We ran BEEF-vdW on RbCl<sub>2</sub>F (space group P4/mmm) and found that its volume is 29.3 Å³ per atom. We ran BEEF-vdW on Ag<sub>2</sub>InAuSn<sub>2</sub> (space group P-4m2) and found that its volume is 25.4 Å³ per atom. When MgHgZn<sub>2</sub>Se<sub>4</sub> (space group P-4m2) is calculated with PET-OMat-S (machine-learned potential), the volume is 26.1 Å³ per atom. When Ba4S3Te (space group Pmmm) is calculated with r²SCAN, the volume is 35.9 Å³ per atom. We ran Stillinger-Weber (force field) on Zn3S2Se (space group P-4m2) and found that its volume is 20.8 Å³ per atom. When MgLa<sub>3</sub>O (space group Pm-3m) is calculated with SG4, the volume is 25.7 Å³ per atom. We ran r²SCAN on 4H-Ge (space group P6<sub>3</sub>/mmc) and found that its volume is 22.8 Å³ per atom. When Ge (Fd-3m) is measured, the volume is 22.64 Å³/atom (298 K, diffraction). When BaCu<sub>4</sub>P<sub>2</sub> (space group Cmmm) is calculated with MACE-MPA-0 (machine-learned potential), the volume is 17.9 Å³ per atom. We ran r2SCAN+D3(BJ) on Co<sub>2</sub>AsPO<sub>8</sub> (space group P-1) and found that its volume is 9.9 Å³ per atom. We ran TM on HgBiOSe (space group C2) (remark: doubtful) and found that its volume is 21.3 Å³ per atom. We ran PET-MAD-S 1.6+D3(BJ) (machine-learned potential) on RbRhO2 (space group R-3m) and found that its volume is 13.3 Å³ per atom. We ran PET-OMAD-S (machine-learned potential) on Sc<sub>4</sub>MgZn<sub>3</sub>Sn<sub>4</sub> (space group Imm2) and found that its volume is 19.8 Å³ per atom. We ran MACE-MPA-0 (machine-learned potential) on MnPd<sub>2</sub>Sn (space group Fm-3m) and found that its volume is 16.5 Å³ per atom. When MnPd2Sn (Fm-3m) is measured, the volume is 16.25 Å³/atom (diffraction). When Ti<sub>2</sub>Au<sub>3</sub>Ag (space group P4mm) is calculated with PET-OMat-S (machine-learned potential), the volume is 17.1 Å³ per atom. When Ba<sub>2</sub>Rh (space group P-3m1) is calculated with SOGGA, the volume is 39.2 Å³ per atom. When MgZn<sub>2</sub>O<sub>3</sub> (space group I-4m2) (-2% biaxial strain parallel to (001)) is calculated with r²SCAN, the volume is 11.7 Å³ per atom. We ran r2SCAN+SOC on BaAgZn<sub>2</sub>Ga (space group Imm2) (at 2 GPa) and found that its volume is 21.8 Å³ per atom. We ran PBEsol on SrCrF6 (space group R-3) (remark: doubtful: it relaxed to a cell whose proportions differ from the given one's by over 8%) and found that its volume is 17.2 Å³ per atom. Experimentally, SrCrF6 (R-3m) has a volume of 12.52 Å³/atom (diffraction). When KLiCu<sub>2</sub>Se<sub>2</sub> (space group C2/m) is calculated with PBEsol, the volume is 18.9 Å³ per atom. When Ta<sub>4</sub>Pt (space group Fmmm) is calculated with HISS, the volume is 17.4 Å³ per atom. When BaP<sub>2</sub> (space group I4<sub>1</sub>/amd) is calculated with PET-MAD-S 1.6 (machine-learned potential), the volume is 25.4 Å³ per atom. When SrCd<sub>2</sub>Sn<sub>2</sub> (space group I4/mmm) is calculated with MACE-MPA-0 (machine-learned potential), the volume is 28.9 Å³ per atom. When YPtInAl4 (space group P4/mmm) is calculated with MS-B86bl, the volume is 19.3 Å³ per atom. We ran HSE06 on MgBiO<sub>3</sub> (space group R-3) (+1% biaxial strain parallel to (10-10)) and found that its volume is 13.5 Å³ per atom. We ran PET-MAD-S 1.6 (machine-learned potential) on Pd<sub>2</sub>B (space group Pnnm) (-3.6% biaxial strain parallel to (100)) and found that its volume is 12.5 Å³ per atom. Experimentally, unstrained Pd2B (Pnnm) has a volume of 12.47 Å³/atom (diffraction). When ordered ZnS<sub>0.25</sub>Se<sub>0.75</sub> (space group P3m1) is calculated with Stillinger-Weber (force field), the volume is 22.1 Å³ per atom. We ran PBEsol on Na<sub>2</sub>LiRhCl<sub>6</sub> (space group R3) (+1.6% uniaxial deformation along [0001]) and found that its volume is 23.8 Å³ per atom. We ran r²SCAN on Zn<sub>2</sub>SnSiAs<sub>3</sub>P (space group P1) and found that its volume is 22.6 Å³ per atom. We ran HSE06 on Ta<sub>5</sub>Pd<sub>2</sub> (space group I4/mmm) (+1.6% biaxial strain parallel to (001)) and found that its volume is 17.3 Å³ per atom. We ran HSE12 on Co<sub>6</sub>Zn<sub>3</sub>Si<sub>2</sub>Ge (space group Cmmm) and found that its volume is 10.9 Å³ per atom. We ran PBEsol on PdMg5 (space group P-62m) and found that its volume is 19.2 Å³ per atom. When CuGe<sub>4</sub>SSe<sub>4</sub> (space group R3m) is calculated with PBEsol, the volume is 21.0 Å³ per atom.